When MoSSe (P3m1) is measured, the band gap is 1.96 eV (film, 1 layer, 13 K, scanning tunnelling spectroscopy). monoclinic MoSSe (#6) was studied in PBE+D3(BJ), where its calculated widest gap in the density of states around E$_{F}$ equals 0.671 eV and its calculated E$_{LUMO}$ − E$_{HOMO}$ equals 0.671 eV.